Zn$_{3}$MgS$_{4}$ [P-43m], at the lattice parameters of Zn$_{3}$CdS$_{4}$ / GGA-PBEsol / calculated energy gap: 2.2 eV [experiment: Zn0.75Mg0.25S (alloy, P63mc): band gap 3.95 eV (film, 300 K, optical transmission)]
GaPd$_{2}$La [R-3m] / rSCAN / calculated energy gap: 0.0 eV
Cu$_{5}$Co [P4/mmm] / PBEsol+DMFT / largest paramagnetic-state d-shell local moment at long times: 1.164 μB / largest instantaneous d-shell magnetic moment: 1.665 μB / quasi-particle mass in units of the bare band mass: 3.064
SiC [I2$_{1}$2$_{1}$2$_{1}$] / GGA-PBEsol / softest optical mode frequency at q = 0 (negative if unstable): 223.5 cm-1
AuKRbSb [P2$_{1}$/m], at the lattice parameters of RbKAuAs / GGA-PBEsol (remark: doubtful) / static dielectric constant κ: 12
TiSi$_{2}$O$_{6}$ [P-31m] / MS1 / V/N: 9 Å³ per atom
IrPt2Al3 [Cmmm] / GGA-PBEsol / softest optical mode frequency at q = 0 (negative if unstable): -40.37 cm-1
PbCaSe$_{2}$ [R-3m] / PET-MAD-S 1.6 (machine-learned potential) / bulk modulus B$_{0}$: 49 GPa
Hf$_{4}$CN$_{3}$ [Pm-3m] / HSE / V/N: 12 Å³ per atom
Zn$_{4}$BeS$_{4}$Te [R3m] / r²SCAN / V/N: 20 Å³ per atom
TiCu$_{4}$TeS$_{3}$ [Cm] / HSE / calculated energy gap: 2.0 eV
MgHgTe2 [P-4m2], -1% biaxial strain in the (001) plane / HSE / lattice parameter a: 4.577 Å / c lattice constant: 6.546 Å / ρ$_{calc}$: 5.812 g cm⁻³ / average nearest-neighbor distance ⟨d$_{NN}$⟩: 2.803 Å / distance from tellurium to the closest atom in its first coordination shell: 2.792 Å / first-shell Te bond distance (max.): 2.836 Å